| Formula | Symmetry | System | Theory | Remark | Result | expt. |
|---|---|---|---|---|---|---|
| Hf1 S3 Se1 Zr1 | Pm, no. 6 | +1% [001] uniaxial strain | HSE06+D3 | - | calculated band gap 1.59 eV | - |
| C1 Hf1 In1 Ta1 | P-3m1, no. 164 | - | MACE-MPA-0 (machine-learned potential) | - | lowest optical phonon at the zone centre (negative if imaginary) 46.77 cm⁻¹ | - |
| chalcopyrite lithium indium ditelluride | - | - | HSE06 hybrid DFT | - | calculated smallest direct gap 2.260 eV | band gap = 1.46 eV (chalcopyrite) |
| TiMoS4 | R3m | - | GFN1-xTB (tight binding) | doubtful: it relaxed to a cell whose proportions differ from the given one's by over 8% | elastic constant C33 75.57 GPa; elastic constant C44 5.20 GPa; Poisson's ratio (Hill average) 0.333 | - |
| Cu2 Ni1 W1 | P4/mmm, no. 123 | - | PET-OMat-S (machine-learned potential) | - | volume 12.8 Å³/atom | - |
| S3 Se1 Zr2 | P3m1, no. 156 | - | rev-vdW-DF2 | - | volume 23.0 Å³/atom | - |
| Cl1 La1 O3 Se1 | P2₁/m, no. 11 | - | HISS | - | bulk modulus 43 GPa | - |
| YInS3 | R3c | - | DFT-LDA | - | volume 22.8 Å³/atom | - |
| Mg1 Se3 Te2 Zn4 | R3m, no. 160 | - | N12 | - | mean electron effective mass 0.11 m_e | - |
| Si4C3Ge | I-42m | - | r2SCAN meta-GGA | - | volume 12.5 Å³/atom | - |
| rhombohedral perovskite lanthanum aluminium oxide | - | +0.8% [0001] uniaxial strain | r2SCAN meta-GGA | - | volume 11.0 Å³/atom | unstrained LaAlO3 (R-3c): volume = 11.05 Å³/atom (diffraction) |
| B2 cobalt monoaluminide | Pm-3m, no. 221 | +3% (111) biaxial strain | EAM (force field) | - | lowest optical phonon at the zone centre (negative if imaginary) 239.9 cm⁻¹ | - |
| Mo2 Ti2 Zr1 | R-3m, no. 166 | - | DFT (PBEsol) | - | elastic constant C33 246.9 GPa; elastic constant C44 54.67 GPa; Drude plasma energy (mean over directions) 4.337 eV; Drude plasma energy (in the basal plane) 3.795 eV; Drude plasma energy (along c) 5.256 eV; resistivity times mean free path, ρλ (mean over directions) 8.757 10⁻¹⁶ Ω m² | - |
| Ag6 O6 P2 S1 Se1 | R3, no. 146 | - | HSE06 hybrid DFT | - | calculated smallest direct gap 2.105 eV | - |
| F1 H1 S1 | P2₁2₁2₁, no. 19 | - | HSE06+D3 | doubtful: two programs disagree under rVV10 | calculated smallest direct gap 3.713 eV | - |
| O4 Si1 Sn1 | Cmmm, no. 65 | - | optB86b-vdW+U | - | calculated smallest direct gap 2.333 eV | - |
| Au2Al2SSe3 | C2 | - | DFT (PBEsol) | - | mean electronic relative permittivity 8.635; long-wavelength refractive index (mean over directions) 2.939 | - |
| Cl2 I1 Na1 | C2/c, no. 15 | +2% (001) biaxial strain | HSE06 hybrid DFT | - | calculated smallest direct gap 2.720 eV; energy relative to the unstrained cell 0.816 meV/atom; mean in-plane stress, positive in tension 0.201 GPa | - |
| Ba1 Pb4 Sr1 Te6 | C2/m, no. 12 | -3.6% [010] uniaxial strain | optB88-vdW | - | calculated smallest direct gap 1.367 eV | - |
| K4OI2 | I4/mmm | - | MS-PBEl | - | formation energy -1.36 eV/atom | - |
| Nb4 S3 Se1 Ti4 | I4mm, no. 107 | - | SevenNet-l3i5 (machine-learned potential) | doubtful: it includes the strain energy of another functional's geometry | formation energy -0.80 eV/atom | - |
| Ag1 B1 Se2 | Cc, no. 9 | at a pressure of 8 GPa | DFT (PBEsol) | doubtful: the gap is so narrow that the bands may be crossed or inverted | calculated smallest direct gap 0.316 eV | - |
| N5 Ta2 Ti1 V2 | P3m1, no. 156 | - | r2SCAN+SOC | - | density of states within about 0.2 eV of the Fermi level 0.299 states/eV per atom | - |
| Ge3 Ru1 Si1 W1 | Cm, no. 8 | - | HSE06 hybrid DFT | doubtful: it includes the strain energy of another functional's geometry | formation energy -0.05 eV/atom | - |
| CaHgCl2 | R-3m | +1.12% shear strain between [0001] and [11-20] | r2SCAN meta-GGA | - | energy relative to the unstrained cell 0.026 meV/atom; shear stress 0.022 GPa | - |
| Ta3C2 | R-3m | - | rev-vdW-DF2 | - | density of states within about 0.2 eV of the Fermi level 0.287 states/eV per atom | - |
| Pd1 Ta2 | Fmmm, no. 69 | - | vdW-DF3-opt1 | without LO-TO splitting | highest zone-center phonon frequency 175 cm-1 | - |
| ScWN3 | Pm | - | DFT (PBEsol) | - | density 6.694 g/cm³; mean distance to the nearest neighbour 1.926 Å; lattice constant a 3.962 Å; lattice constant b 3.424 Å; lattice constant c 5.323 Å; β of the conventional cell 111.5 ° | - |
| Au8 Sn1 | I4/mmm, no. 139 | - | HSE03 | - | volume 18.2 Å³/atom | - |
| HfTeS4 | C2/m | - | rVV10 | - | volume 24.1 Å³/atom | - |
| CsHF | C2/m | +1.5% uniaxial strain along [100], other dimensions held | DFT (PBEsol) | - | energy relative to the unstrained cell 0.615 meV/atom; uniaxial stress, positive in tension 0.554 GPa | - |
| Au2CdSiTe4 | I-42m | - | PET-OMat-S (machine-learned potential) | without LO-TO splitting | highest zone-center phonon frequency 313 cm-1 | - |